{"formula": "MgCdHg2Se4", "sg": "Pmm2", "xc": "MACE-MPA-0 (machine-learned potential)", "relative energy E_rel (reference: I-42m ordering) [meV per atom]": -0.926}
{"formula": "CaLa3Pt2Si2", "sg": "Pm", "xc": "r2SCAN", "a-axis lattice constant [angstrom]": 5.596, "lattice constant b [angstrom]": 4.387, "c lattice constant [angstrom]": 8.504, "mass density [g cm⁻³]": 7.343, "average nearest-neighbour interatomic distance [angstrom]": 2.738}
{"formula": "GdCu2O4", "sg": "I41/a", "xc": "r2SCAN", "remark": "doubtful: the cell's symmetry or starting geometry may have kept it from a lower structure", "density of states N(E) averaged over approximately EF ± 0.4 eV [states/eV per atom]": 0.228, "spin polarization near EF [%]": 88.26}
{"formula": "cubic SrTiO3", "sg": "Pm-3m", "xc": "PBEsol", "remark": "without LO-TO splitting", "top zone-centre optical mode [cm-1]": 534, "measured": "highest zone-centre phonon = 546.1 cm⁻¹ (cubic perovskite, single crystal, 300 K, FTIR reflectivity)"}
{"formula": "ordered Hf0.75Zr0.25S2", "sg": "C2/m", "xc": "HSE06+D3", "cell volume per atom [Å³/atom]": 23}
{"formula": "SrCa4MgS6", "sg": "C2/m", "xc": "SevenNet-0+D3(BJ) (machine-learned potential)", "Voigt–Reuss–Hill shear modulus [GPa]": 31.78, "Hill Young's modulus EH [GPa]": 81.91, "Poisson's ratio from the Hill-averaged bulk and shear moduli": 0.289, "aggregate compressional wave velocity VP [km s⁻¹]": 6.091, "speed of sound (shear waves, polycrystal) [km s⁻¹]": 3.319, "Debye temperature derived from elastic moduli [K]": 391.7}
{"formula": "NiGeSe2", "sg": "P4/nmm", "xc": "r2SCAN+rVV10", "cell volume per atom [Å³/atom]": 21}
{"formula": "C10H8Cl2F2N2Pt", "sg": "P-1", "case": "pressurized to 1.5 GPa", "xc": "r2SCAN+D3(BJ)", "remark": "without LO-TO splitting", "top zone-centre optical mode [cm-1]": 3249}